DFT results

compound & symmetry & method & remark & result & measured \\
\hline
orthorhombic yttrium barium cuprate (Ba$_2$YCu$_3$O$_7$) & Pmmm & DFT-LDA & - & bulk modulus 148 GPa & bulk modulus = 72.5 GPa (200 K, bulk YBCO with microcracks) \\
inverse spinel CuFe2O4 & Imma & r2SCAN+D3, with HSE06's ε∞ & D3 may have made this false & ε(0) 18 & CuFe2O4 (phase not stated): static permittivity = 9.29 (298 K, at 6.6 cm wavelength, quenched from 1000 °C) \\
cubic ceric oxide & - & DFT (PBE) & - & isotropic modulus of rigidity 70.2 GPa; polycrystalline Young's modulus E 186 GPa; ν$_{iso}$ 0.322; C$_{11}$ 332 GPa; C$_{12}$ 94.7 GPa; C$_{13}$ 94.7 GPa & shear modulus = 82.7 GPa (cubic fluorite, ceramic, ultrasonic shear sound speed and XRD density), Young's modulus = 249 GPa (fluorite, polycrystal, 298 K), Poisson's ratio = 0.311 (cubic), C11 = 403 GPa (fluorite, single crystal, 298 K), C12 = 105 GPa (fluorite, single crystal, 298 K) \\
KEuPSe4 & P21/m & BLYP & - & formation energy -1.0 eV atom⁻¹ & - \\